compound  symmetry  case  method  result  lab value
SrCaLa₂Cu  P4/mmm  -  DFT-HSE06  electronic DOS in a window of about ±0.2 eV centered on the Fermi energy 1.416 states/eV per atom  -
LaSnO  P4/nmm  -  MS2  electronic DOS in a window of about ±0.2 eV centered on the Fermi energy 0.228 states/eV per atom  -
AgBSeS  Cc  -  DFT (LDA)  atomic volume 18.9 Å³ per atom  -
arsenopyrite iron sulfarsenide  -  at 1.5 GPa  DFT-PBEsol  bulk modulus K 172 GPa  FeAsS (P21/c): bulk modulus = 123 GPa (powder, synchrotron X-ray diffraction in a diamond anvil cell to 28.2 GPa)
ordered Hf₀.₅Zr₀.₅TiAs  I4mm  -  DFT (LDA)  atomic volume 16.7 Å³ per atom  -
Ag₂ScPd₂  C2/m  -  r²SCAN-L  atomic volume 17.1 Å³ per atom  -
MgCdZnSe3  Imm2  -  DFT-HSE06  theoretical E_gap 2.28 eV  -
ordered In₀.₄Al₀.₆P₀.₈Sb₀.₂  R3m  -  DSH  theoretical direct gap E_g,dir 1.338 eV  -